Calculated properties

compound  symmetry  theory  volume [Å³ per atom]  experiment
SnNa6Cl8  Fm-3m  r²SCAN+rVV10  23.6  -
C12H8O2N4  C2/m  r²SCAN+rVV10  9.3  volume = 9.90 Å³/atom (173 K, diffraction)
TaIr  Pmma  r2SCAN  15.8  volume = 15.47 Å³/atom (diffraction)
EuGdAlO4  I4mm  r2SCAN  11.9  -
SrAuInGa2  Imm2  r2SCAN  22.8  -
C15H14BrNO4  P1  r²SCAN+rVV10  9.4  volume = 9.79 Å³/atom (150 K, diffraction)
CoPdRhS4  Imma  r2SCAN  16.4  -
TcAg2CsBr8  P-1  r²SCAN+rVV10  31.4  -
Ag4La2Ca3  P-3m1  r2SCAN  27.8  -
C8H6Br3NO  Pca21  r²SCAN+rVV10  13.9  -
NpInRb2Br6  P21/c  r²SCAN+U  39.4  -
Mo4Y2BaO16  C2/c  r2SCAN  13.8  -